Computed values

Within GGA-PBEsol, the indium phosphide InP (+1.6% uniaxial strain along [001]) is found to have a V/N of 25.5 Å3/atom. Measurements on unstrained InP (F-43m) find a volume of 25.27 Å³/atom (diffraction).
Within rev-vdW-DF2, trigonal Ca$_3$SiS (P3m1, #156) is found to have a V/N of 27.4 Å3/atom.
Within GGA-PBE, monoclinic SbGa$_2$BN$_4$ (Cm, #8) (at 5 GPa) is found to have a V/N of 11.1 Å3/atom.
cubic potassium sodium gallium chloride K$_2$NaGaCl$_6$ (Fm$\bar{3}$m, #225) was studied in GGA-PBEsol (remark: doubtful), where its V/N equals 25.4 Å3/atom.
orthorhombic ordered Sn$_{0.125}$Si$_{0.375}$Ge$_{0.5}$ (Pmm2, #25) (+2% biaxial strain in the (001) plane) was studied in PET-OMat-S (machine-learned potential), where its V/N equals 24.2 Å3/atom.
rhombohedral ordered GaP$_{0.6}$As$_{0.4}$ (R3m, #160) was studied in PET-MAD-S 1.6+D3(BJ) (machine-learned potential), where its V/N equals 20.9 Å3/atom.
Within SevenNet-l3i5 (machine-learned potential), CsRbFCl (P4mm) (+0.5% uniaxial strain along [110]) is found to have a V/N of 35.7 Å3/atom.
Within GGA-PBE, Ni2AuSn (P4/mmm) (+1.2% biaxial strain in the (001) plane) is found to have a V/N of 15.0 Å3/atom.
Within rev-vdW-DF2, orthorhombic MoTeO$_6$ (Pmn2$_1$, #31) (-2% biaxial strain in the (010) plane) is found to have a V/N of 12.0 Å3/atom.
cubic Pd$_2$AuAg intermetallic (Fm$\bar{3}$m, #225) was studied in vdW-DF-cx, where its V/N equals 15.9 Å3/atom.
zinc-blende ZnS (F-43m) was studied in r²SCAN, where its V/N equals 19.4 Å3/atom. Experimentally, it has a volume of 19.84 Å³/atom (diffraction).
Within GGA-PBEsol, tetragonal TiSn$_2$ intermetallic (I4/mcm, #140) is found to have a V/N of 21.5 Å3/atom.
trigonal ordered Cd$_{0.5}$Hg$_{0.5}$S$_{0.5}$Te$_{0.5}$ (P3m1, #156) (+2.4% uniaxial strain along [0001]) was studied in GGA-PBEsol, where its V/N equals 29.7 Å3/atom.
Within GGA-PBE, pyrite-type SnO$_2$ (at 4 GPa) is found to have a V/N of 11.2 Å3/atom. As measured, SnO2 (P42/mnm) at ambient pressure has a volume of 11.91 Å³/atom (diffraction).
cubic SrCaHfAlO$_6$ (F$\bar{4}$3m, #216) (-3% biaxial strain in the (001) plane) was studied in GGA-PBE, where its V/N equals 11.9 Å3/atom.
monoclinic ruthenium iridium nickel silicide Ru$_2$IrNiSi$_8$ (P2/m, #10) (-0.5% biaxial strain in the (001) plane) was studied in r²SCAN, where its V/N equals 14.5 Å3/atom.